According to r²SCAN, cubic cesium lead bromide in Pm-3m (+1% [110] uniaxial strain) has a volume of 42.1 Å³/atom. Experimentally, unstrained CsPbBr3 (Pm-3m) has a volume of 40.45 Å³/atom (diffraction).
According to DD-PBE0, monoclinic C18H8N4O2 in C2/m has a theoretical smallest direct gap of 3.699 eV.
According to PBEsol, NbCo2Si in Fm-3m has a net magnetic moment of 0.41 μB/atom.
According to HSEsol, tetragonal PdPt2Ni2Ru in P4/mmm (biaxially strained by -2% in the (001) plane) has a net magnetic moment of 0.53 μB/atom.
At the optB88-vdW level, tetragonal Pd4W3V5 in I4mm (50% unlike-species pairs, I4mm ordering) shows a density of states within about 0.4 eV of the Fermi level of 0.855 states/eV per atom.
At the r²SCAN level, orthorhombic Cu2BaSe2 shows a mean electron effective mass of 0.21 m_e.
According to PBEsol+DMFT, Mn4NiC2As in P-6m2 has a largest lasting moment of a d shell in the paramagnet of 1.917 μB and a largest instantaneous moment of a d shell of 2.576 μB.
According to PBEsol, ZnGa2GeO6 in P-6m2 has a volume of 10.8 Å³/atom.